Computed values

Formula	Space group	Case	Functional	Remark	Volume [Å³/atom]	experiment
barium zinc oxide	P3₁21	-	rigid-ion Morse (force field)	-	17	volume 17.00 Å³/atom (diffraction)
Zr4NiCu	P4/mmm	-	MACE-MPA-0 (machine-learned potential)	-	19	-
ScZnInO₄ (scandium zinc indium oxide)	Imma	-	r2SCAN+D3(BJ)	-	12	-
RbFeF₆ (rubidium iron fluoride)	R-3m	-	HSE06	-	16	-
Mg2ZrLi	P4/mmm	-	mBEEF	-	21	-
Rb2PoBr6	I4/m	-	SG4	-	37	-
CsCdYF6	P312	-	HSE06	-	22	-
InAl2N3	P3m1	at 3 GPa	BLYP	-	13	-
silicon(IV) sulfide	Pna2₁	-	rev-vdW-DF2	-	21	SiS2 (I-42d): volume 21.34 Å³/atom (diffraction)
tin(IV) sulfide	Pbcn	-	MACE-MPA-0 (machine-learned potential)	-	23	-
YGaN₂ (yttrium gallium nitride)	P-4m2	-	PET-MAD-S 1.6 (machine-learned potential)	-	15	-
Au2 Cu1 Sb1 Se4	I-42m	P = 1.5 GPa	HSE06	-	25	-
Rh2O3(II)-type indium sesquioxide	-	-	PBE0-1/3	-	12	In2O3 (R-3c): volume 12.61 Å³/atom (diffraction)
RbC (rubidium carbide)	Immm	-	HSE06	-	31	-
C2 Hf1 Mo3 N2	P-3m1	-	MACE-MPA-0 (machine-learned potential)	-	11	-
Hf1 Pb1 Se3 Te1	P3m1	-	r2SCAN+D3(BJ)	-	28	-
Al1 B1 N2	P3m1	-	PET-OMat-S (machine-learned potential)	-	8	-
Ta₂CoAl₃ intermetallic	R-3m	P = 5 GPa	BEEF-vdW	-	14	-
Al8 As3 N5	I-4m2	-	PBEsol	-	14	-
BaPdO3	P6322	-	SG4	-	17	-
Ba₃Al₂Zn intermetallic	P4/mmm	-	AM05	-	33	-
YAgTe₂ (yttrium silver telluride)	P2₁2₁2₁	-	r2SCAN	-	30	-
Nb₄CuSn intermetallic	I422	-	PBEsol	-	17	-
manganese disilicide	P6₂22	-	r2SCAN	-	11	-
SrCaIr2Fe2Sn4	C222	-	r2SCAN	not the ground state	22	-
ordered Cd₀.₈Hg₀.₂S₀.₈Te₀.₂	Imm2	-	Stillinger-Weber (force field)	-	27	-
YMgGa intermetallic	P6₃mc	P = 4 GPa	r2SCAN	-	21	YMgGa (P-62m) at ambient pressure: volume 22.47 Å³/atom (293 K, diffraction)
Ca₂RuN₂ (calcium ruthenium nitride)	I4/mmm	-	LDA	-	15	-
SrWS₄ (strontium tungsten sulfide)	I4₁/a	-	PET-OMat-S (machine-learned potential)	-	27	-
selenium(IV) oxide	Pmc2₁	-	PET-OMat-S+D3(BJ) (machine-learned potential)	-	15	SeO2 (P42/mbc): volume 14.65 Å³/atom (173 K, diffraction)
rhodium aluminide	Cmme	-	PET-OMAD-S (machine-learned potential)	-	14	-
ordered In₀.₅Ga₀.₅As₀.₂₅Sb₀.₇₅	Pmm2	-	rev-vdW-DF2	-	32	-